We ran r²SCAN with spin–orbit coupling on free holes in ZrTi<sub>2</sub>Pt<sub>4</sub>Sb<sub>4</sub> (space group #121) (remark: The undoped crystal's own electrons and holes change the coefficient by 10 μV/K or more up to 10¹⁹ per cm³ at 900 K, and the second set's often at heavier doping and lower temperature too. Those values hang on the gap, and on giving electrons and holes the same relaxation time. HSE06 gives these bands a gap of 1.40 eV) and found that its Seebeck coefficient α for a doping density of 1e+18/cm³ at 900 K is 257 μV K⁻¹, its Seebeck coefficient α for a doping density of 1e+19/cm³ at 900 K is 549 μV K⁻¹, its Seebeck coefficient α for a doping density of 1e+20/cm³ at 900 K is 374 μV K⁻¹ and its Seebeck coefficient α for a doping density of 1e+21/cm³ at 900 K is 188 μV K⁻¹.
When Hf<sub>2</sub>ZrNi<sub>4</sub>Sb<sub>4</sub> (space group #121) (at 600 K) is calculated with DFT (r2SCAN), the phonon frequency at which cumulative κ<sub>lat</sub> reaches 50% of the total is 52 cm^-1 and the phonon frequency at which cumulative κ<sub>lat</sub> reaches 90% of the total is 130 cm^-1.
We ran DFT (r2SCAN) on the inner-shell 4f electrons of Hf atoms in scheelite hafnium germanate (reference: hafnium, in space group 194) and found that its VBM-referenced binding energy (BE) is 14.62 eV, its XPS binding energy shift is 0.42 eV, its initial-state term of the binding energy shift ΔE<sub>B</sub> is -1.54 eV and its BE shift due to core-hole screening is 1.96 eV.
We ran HSE06 with spin–orbit coupling on Ag<sub>2</sub>SnTe<sub>2</sub>S (space group #36) and found that its intrinsic conductivity per unit relaxation time (σ/τ) at T = 300 K is 0.00011 ×10¹⁸ per Ω m s, its intrinsic conductivity per unit relaxation time (σ/τ) at T = 600 K is 0.038 ×10¹⁸ per Ω m s and its intrinsic conductivity per unit relaxation time (σ/τ) at T = 900 K is 0.30 ×10¹⁸ per Ω m s.
When GaAl2N3 (space group Cm) is calculated with DFT (r2SCAN), the square root of the a-axis mean-square displacement of N at 298 K is 0.059 Å, the rms vibrational amplitude of N in the b direction at 298 K is 0.059 Å and the rms thermal displacement of N atoms parallel to c at 298 K is 0.059 Å.
We ran r²SCAN and r²SCAN+rVV10 on Ca<sub>5</sub>SnTe<sub>6</sub> (space group #12) and found that its low-frequency dielectric constant is 16.8.
We ran r²SCAN with spin–orbit coupling on Nb<sub>2</sub>PdS<sub>5</sub> (space group #12) (remark: The undoped crystal's own electrons and holes change the coefficient by 10 μV/K or more up to 10²¹ per cm³ at 300 K, up to 10²¹ at 600 K and up to 10²¹ at 900 K, and the second set's often at heavier doping and lower temperature too. Those values, of which some even have their sign reversed, hang on the overlap, and on giving electrons and holes the same relaxation time. r2SCAN can close a real gap. HSE06 gives these bands no gap) and found that its intrinsic carrier conc. (T = 300 K) is 5e+20 per cm³, its intrinsic carrier conc. (T = 600 K) is 6.3e+20 per cm³ and its intrinsic carrier conc. (T = 900 K) is 7.9e+20 per cm³.
When SnNbMoO<sub>6</sub> (space group #102) is calculated with r²SCAN+U and HSE06, the C<sub>11</sub> is 260 GPa, the C<sub>12</sub> is 195 GPa, the C<sub>13</sub> is 155 GPa, the C<sub>33</sub> is 428 GPa, the C<sub>44</sub> is 82.7 GPa and the C<sub>66</sub> is 207 GPa.
When double perovskite LiBa<sub>2</sub>ReO<sub>6</sub> is calculated with DFT (r2SCAN), the low-frequency dielectric constant is 24.9.
We ran DFT (r2SCAN) on yttrium nickel borocarbide (space group #139) and found that its Drude plasma frequency in the a direction is 4.9 eV and its plasma energy along the c axis is 4.4 eV. Measurements on YNi2B2C (I4/mmm) find a plasma energy of 4.25 eV (reflectance and EELS).
When Hf<sub>2</sub>RhAu<sub>3</sub> (space group #99) is calculated with DFT (r2SCAN), the phonon cutoff energy is 23 meV.
We ran r²SCAN+rVV10 on Mg<sub>2</sub>Al<sub>2</sub>S<sub>5</sub> (space group #164) (at 300 K) and found that its phonon frequency at which cumulative κ<sub>lat</sub> reaches 50% of the total is 94 cm^-1 and its phonon frequency at which cumulative κ<sub>lat</sub> reaches 90% of the total is 187 cm^-1.